SnHf$_{2}$SSe$_{5}$ (space group Cm)
functional: PET-OMat-S+D3(BJ) (machine-learned potential)
bulk modulus K: 34 GPa

VTi$_{2}$C$_{3}$ (space group P$\bar{3}$m1)
functional: WC
electronic density of states near the Fermi level (within about 0.2 eV): 0.339 states/eV per atom

Pd6FeCoAg4 (space group I4/mmm)
functional: GAM
remark: not the ground state
atomic volume: 16.4 Å³/atom

Ag$_{2}$MgSr (space group R$\bar{3}$m)
functional: MACE-MPA-0 (machine-learned potential)
atomic volume: 26.9 Å³/atom

ferroelectric LiTaO3 (space group R3c), +1.5% uniaxial strain along [0001]
functional: PBEsol
atomic volume: 10.6 Å³/atom
experiment: unstrained LiTaO3 (R3c): volume 10.56 Å³/atom (diffraction)

Mn$_{2}$LaGe$_{2}$ (space group Fmmm)
functional: PBEsol+DMFT
maximum long-time d-shell magnetic moment in the paramagnetic phase: 3.450 μB
largest instantaneous d-shell magnetic moment: 3.623 μB

HgLaSbO (space group P4/nmm), lattice parameters set to LaHgAsO values
functional: PBEsol
electronic density of states near the Fermi level (within about 0.2 eV): 0.043 states/eV per atom

elemental nitrogen (space group C2/c), [001] axis strained uniaxially by -2%
functional: r2SCAN+D3(BJ)
strain energy: 0.098 meV/atom
uniaxial stress (+ tensile, − compressive): -0.079 GPa

CaSr$_{2}$SbBr$_{3}$ (space group P4/mmm)
functional: PBEsol
bulk modulus K: 30 GPa

VAu5 (space group P2/m), -0.75% biaxial strain in the (001) plane
functional: PBEsol+DMFT
maximum long-time d-shell magnetic moment in the paramagnetic phase: 3.153 μB
largest instantaneous d-shell magnetic moment: 3.353 μB

TeO3 (space group R-3c), +3% uniaxial strain along [0001]
functional: r2SCAN
frequency of the lowest Γ-point optical mode (negative values denote imaginary frequencies): 218.5 cm⁻¹
direction-averaged optical dielectric constant: 4.670
polarization-averaged long-wavelength refractive index: 2.161

Zn$_{3}$AuPd$_{2}$ (space group P4/mmm), +1.5% equibiaxial strain in (001), other strain components zero
functional: r2SCAN
⟨d$_{NN}$⟩: 2.676 Å
minimum distance from Au to its nearest neighbors: 2.777 Å
longest Au bond length in the first coordination shell: 2.995 Å

ordered AlP$_{0.5}$Sb$_{0.5}$ (space group Pmn2$_{1}$)
functional: HSE06
calculated direct band gap: 1.134 eV

Mo2RuAl (space group P4mm), on the lattice of Mo2RuCu
functional: PBEsol
room-temperature resistivity: 38.5 μΩ cm

Co2In2Ge (space group P-3m1)
functional: HSE06
electronic density of states near the Fermi level (within about 0.2 eV): 0.454 states/eV per atom
Voigt–Reuss–Hill shear modulus: 59.34 GPa
aggregate Young's modulus Y (VRH): 154.8 GPa
elastic tensor component C$_{11}$: 212.4 GPa
elastic tensor component C$_{12}$: 119.1 GPa
elastic tensor component C$_{13}$: 94.43 GPa

InRu$_{2}$Cr (space group R$\bar{3}$m)
functional: SevenNet-l3i5 (machine-learned potential)
remark: not the ground state
bulk modulus K: 197 GPa